| formula | space group | system | theory | result | measured |
|---|---|---|---|---|---|
| CuBe2 | No. 227 | - | DFT-r2SCAN | bulk modulus 146 GPa | - |
| Cu2ZnGeSe2S2 | No. 31 | - | DD-RSH-CAM with spin-orbit coupling | theoretical band gap 1.97 eV | Cu2ZnGeSe2S2 (alloy, I-4): band gap = 1.69 eV (film, external quantum efficiency edge) |
| Ge2As2Te5 | No. 164 | scheme: MBD-FI, parts: layers | HSE06+TS | exfoliation energy in HSE06+TS 15.0 meV/Å² | - |
| BaCuGa(10-1) surface | No. 12 | - | DFT-r2SCAN | work function 2.78 eV | - |
| Cu3VSe2S2 | Cmm2 | (110) surface | DFT-r2SCAN | ionization energy 4.52 eV | - |
| Nb8Co2Al9 | No. 187 | - | DFT-r2SCAN | density 6.23 g/cm³; energy above competing phases 4 meV/atom; cohesive energy 5.34 eV/atom; states at Fermi level 0.46 per eV per atom | - |
| Ti8IrPt7Ge8 | No. 44 | - | DFT-r2SCAN | shear modulus 65 GPa; Young's modulus 173 GPa | - |
| Ti4N3 | No. 12 | - | DFT-r2SCAN | energy of formation -1.77 eV/atom | - |
| CsSc2Si2Te2 | P-3m1 | (01-12) surface | DFT-r2SCAN | work function 3.08 eV | - |
| Cs11La13N2Se6S17 | No. 6 | - | DFT-r2SCAN | bulk modulus 34 GPa | - |
| TiPd4Zn3(001) surface | No. 11 | - | PET-MAD | adsorption energy of whole CO2 by a learned potential, which relaxed the structures -0.21 eV | - |
| BP | No. 160 | - | HSE06+D3 | theoretical least direct gap 3.96 eV; density 3.08 g/cm³; energy above competing phases -340 meV/atom | BP (F-43m): smallest direct gap = 4.25 eV (film, photo- and electroreflectance); BP (cubic, F-43m): density = 2.97 g/cm³ |
| Zr25Pd3Ge12 | No. 193 | - | DFT-r2SCAN | energy of formation -0.77 eV/atom | - |
| inverse spinel Cd2SnO4 | No. 74 | - | DFT-r2SCAN | energy of formation -1.52 eV/atom | - |
| ZnFeSi2N4 | P21 | - | DFT-HSE06 | theoretical least direct gap 3.72 eV | - |
| KV2O5 | No. 14 | - | DFT-r2SCAN | bulk modulus 30 GPa | - |